Computed values

## HfPtPd2 (space group P4/mmm)
SCAN results
mean atomic volume: 15.5 Å^3/atom

## Ti2V2Au (space group I4/mmm)
HSE06 results
mean atomic volume: 15.2 Å^3/atom

## Sn3S2I2 (space group C2/m)
HISS results
mean atomic volume: 34.7 Å^3/atom

## MgGeAs2 (space group I-42d)
PBEsol results
mean atomic volume: 24.6 Å^3/atom

## LuRu3B (space group Pm-3m)
PBEsol results
mean atomic volume: 14.0 Å^3/atom

## wurtzite Si0.5Ge0.5 (space group P63mc)
HSE06 results
mean atomic volume: 21.4 Å^3/atom

## KTaO3 (space group Pm-3m), (110)-plane biaxial strain: -1.5%
r²SCAN results
mean atomic volume: 12.5 Å^3/atom
experiment: unstrained KTaO3 (Pm-3m): volume = 12.69 Å³/atom (298 K, diffraction)

## BaY2O4 (space group Fd-3m), (110)-plane biaxial strain: +0.75%
PET-OMAD-S (machine-learned potential) results
mean atomic volume: 17.4 Å^3/atom

## ordered Zr0.5Ti0.5Fe (space group P4/mmm)
PET-OMat-S (machine-learned potential) results
mean atomic volume: 14.4 Å^3/atom

## TiPtGe (space group P-6m2)
SevenNet-0 (machine-learned potential) results
mean atomic volume: 15.5 Å^3/atom

## Cd3SSe2 (space group I-4m2)
r²SCAN results
mean atomic volume: 27.6 Å^3/atom

## LiTaSe3 (space group R3c)
HSE06 results
mean atomic volume: 22.0 Å^3/atom

## BaMgTe2 (space group P4/mmm)
r²SCAN results
mean atomic volume: 36.7 Å^3/atom

## RbSrSbCl6 (space group P312)
r²SCAN+rVV10 results
mean atomic volume: 34.0 Å^3/atom

## SnCd4Se2Te3 (space group R3m)
PBEsol results
mean atomic volume: 25.7 Å^3/atom

## Cs2VI3F (space group Immm)
PBEsol results
mean atomic volume: 34.9 Å^3/atom

## TiZr3SSe7 (space group P3m1)
LDA results
mean atomic volume: 22.4 Å^3/atom

## Ga2NP (space group P3m1), (10-10)-plane biaxial strain: +2.4%
PBEsol results
mean atomic volume: 16.0 Å^3/atom

## KLaZr2O6 (space group P4/mmm)
PBEsol results
mean atomic volume: 13.9 Å^3/atom

## MnAl5 (space group P-62m)
PET-OMat-S (machine-learned potential) results
mean atomic volume: 14.4 Å^3/atom

## SrRu2Ge2 (space group I4/mmm)
vdW-DF2 results
mean atomic volume: 21.3 Å^3/atom

## HfZrTiSe6 (space group P312), at 0.5 GPa
BEEF-vdW results
mean atomic volume: 25.5 Å^3/atom

## Ir2ZnAl (space group Fm-3m)
LDA results
mean atomic volume: 13.2 Å^3/atom

## Sr2TiRuO6 (space group Fm-3m)
HSEsol results
mean atomic volume: 11.6 Å^3/atom

## RbKAu4P2 (space group I-4)
MACE-MPA-0 (machine-learned potential) results
mean atomic volume: 32.9 Å^3/atom

## CaGe3S4 (space group Pm), +2.4% biaxial strain in the (010) plane
BEEF-vdW results
mean atomic volume: 23.7 Å^3/atom

## δ′-Ti2N (space group I41/amd), -1% biaxial strain in the (001) plane
r²SCAN results
mean atomic volume: 12.4 Å^3/atom
experiment: unstrained Ti2N (I41/amd): volume = 12.58 Å³/atom (diffraction)

## SrCaS6 (space group P-4)
optB88-vdW results
mean atomic volume: 21.4 Å^3/atom

## RbLi2YCl6 (space group R-3), pressure: 6 GPa
PBEsol results
mean atomic volume: 22.8 Å^3/atom

## CaS (space group P63/mmc), uniaxial [11-20] strain of -0.5%
r²SCAN results
mean atomic volume: 23.4 Å^3/atom
experiment: unstrained CaS (Fm-3m): volume = 23.03 Å³/atom (diffraction)

## YRhPtAu (space group Pmmm)
PBEsol results
mean atomic volume: 17.0 Å^3/atom

## Sn3Pb3Si2 (space group P3m1)
r²SCAN results
mean atomic volume: 33.3 Å^3/atom